With DFT (PBEsol), we obtain for Co7Pd4Ni3 [P3m1] a density of states within about 0.4 eV of the Fermi level of 1.153 states/eV per atom, a spin polarisation near the Fermi level of -56.93 % and a largest spin moment on one atom of 1.841 μB.

Calculations on a (110) slab of Co3CuAl4 [P4/mmm] (8.0 Å film) with hybrid DFT (HSE06) yield a work function of 4.70 eV.

With BEEF-vdW, we obtain for Ge substituting for Pb (site 1 of 2) in Pb3SnSe4 [Pmn21] (1 in 12) (remark: doubtful: it includes the strain energy of another functional's geometry) a substitution energy of 0.79 eV.

With HSEsol, we obtain for the (010) surface of Zr2IrPtSi2 [Pmn21] (13.1 Å film) (remark: doubtful: it includes the strain energy of another functional's geometry) a surface energy of 2.72 J/m².

With hybrid DFT (HSE06), we obtain for a (100) slab of CaMgIn [P4/nmm] (17.8 Å film) a work function of 3.23 eV.

Calculations on a neutral Cu monovacancy (V_Cu) (site 1 of 3) in Ag4Cu3 [R3m] (28-atom cell) with DFT (r2SCAN) yield a density of states within about 0.4 eV of the Fermi level of 0.268 states/eV per atom.

With optB88-vdW, we obtain for a (11-20) slab of Ru6Pt [R-3m] (4.0 Å film) a calculated band gap of 0.00 eV.

Calculations on a sheet of AlIn2Se3 [P1] (1 layer) with HSE06+D3 yield a cleavage energy of 0.18 J/m².

With hybrid DFT (HSE06), we obtain for a (001) slab of CoTeO3 [Pnma] (7.9 Å film) (remark: not the ground state) a largest spin moment on one atom of 2.692 μB.

With DFT (PBEsol), we obtain for Mg5IrPt4 [P4/mmm] (remark: doubtful) a density of states within about 0.4 eV of the Fermi level of 0.362 states/eV per atom.

With r2SCAN+D3(BJ), we obtain for a (110) slab of TaCuZn2 [P4mm] (4.0 Å film) a work function of 4.10 eV.

Calculations on a vanadium atom occupying a Cu lattice site in stannite Cu2ZnGeS4 (1 in 10) with BLYP (remark: doubtful: the moment doesn't fit the electron count, so bands are partly filled on this k-mesh) yield a calculated gap between filled and empty levels of 0.000 eV.

Calculations on the (10-10) surface of hcp Ba [P63/mmc] (15.0 Å film) with DFT-LDA yield a density of states within about 0.2 eV of the Fermi level of 1.699 states/eV per atom.

Calculations on a (100) slab of HfIrGe [Pnma] (12.9 Å film) with DFT-LDA (remark: doubtful: it includes the strain energy of another functional's geometry) yield a surface energy of 2.28 J/m².

Calculations on a (101) slab of rutile IrO2 (5.2 Å film) with DFT (PBEsol) yield a density of states within about 0.2 eV of the Fermi level of 0.711 states/eV per atom.

Calculations on Cs2TeCl4Br2 [I4/mmm] with GW (G0W0@r2SCAN) yield a calculated smallest direct gap of 4.401 eV.

With OFR2, we obtain for a (101) slab of TaCu5 [P4/mmm] (10.5 Å film) a density of states within about 0.2 eV of the Fermi level of 0.462 states/eV per atom.

Calculations on a neutral Zn vacancy (site 1 of 4) in Mg3Zn4S2Se5 [R3m] (42-atom cell) with DFT (PBEsol) (remark: doubtful: the moment doesn't fit the electron count, so bands are partly filled on this k-mesh) yield a net spin moment of the cell of 0.812 μB and a largest spin moment on one atom of 0.122 μB.

With MEAM (force field), we obtain for V2Pd3 [I4/mmm] a shear modulus (Hill average) of 60.12 GPa, a Young's modulus (Hill average) of 165.0 GPa, an elastic constant C11 of 265.3 GPa, an elastic constant C12 of 156.6 GPa, an elastic constant C13 of 206.6 GPa and an elastic constant C33 of 297.3 GPa.

Calculations on a neutral Si vacancy in Ta2SiGe [Pmm2] (32-atom cell, from the pure elements) with DFT (r2SCAN) yield a formation energy of 2.31 eV.

With WC, we obtain for a (11-20) slab of Sn3Ge4C [P3m1] (10.1 Å film) a calculated band gap of 0.00 eV.

Calculations on a (001) slab of SrCa2Te3 [Immm] (20.4 Å film) with r2SCAN+D3(BJ) yield a calculated band gap of 1.57 eV.

With DFT (PBEsol), we obtain for a (001) film of Sr2SbBr (about 10 Å thick ({100} on the underlying cubic axes), with As for the outermost Sb) an electron affinity of 2.52 eV.

With DFT (r2SCAN), we obtain for a Hf atom occupying a Ti lattice site (Hf_Ti) in Ti3AuC [Pm-3m] (1 in 21) a substitution energy of 0.21 eV.

With DFT-LDA, we obtain for a neutral He interstitial (He_i) in Al2TaNbO8 [Cm] (36-atom cell, from the pure elements) (remark: doubtful: it includes the strain energy of another functional's geometry) a formation energy of 0.07 eV.

Calculations on a neutral native Si interstitial (Si_i) in Sn2Si4C5Ge [P2] (24-atom cell, from the pure elements) with hybrid DFT (HSE06) yield a formation energy of 4.98 eV.

With DFT (r2SCAN), we obtain for Y4PdAg2Ga [R-3m] a density of states within about 0.4 eV of the Fermi level of 0.607 states/eV per atom.

With hybrid DFT (HSE06), we obtain for a neutral Ag-on-Rb antisite in RbAg3Se2 [C2/m] (36-atom cell, from the pure elements) (remark: doubtful: it includes the strain energy of another functional's geometry) a formation energy of 2.72 eV.

With DFT (PBEsol), we obtain for a (010) slab of Co3PdNi6 [P21/m] (5.2 Å film) a work function of 4.95 eV.

Calculations on a sheet of Ge2Sb2Se5 [P-3m1] (1 layer) with r2SCAN+rVV10 yield an ionization energy of 5.31 eV.

Calculations on a Nb atom occupying a Ga lattice site (Nb_Ga) in 2H β-GaSe (1 in 16) with DD-r2SCANH yield a calculated widest gap near the Fermi level of 1.669 eV, a calculated gap between filled and empty levels of 1.669 eV, a net spin moment of the cell of 2 μB and a largest spin moment on one atom of 1.374 μB. Experiment gives undoped GaSe (P63/mmc) a band gap of 2.0 eV.

Calculations on Mg2TeS [Cm] with DFT (PBEsol) (remark: doubtful) yield a hole mass (harmonic mean over directions) of 0.669 m_e.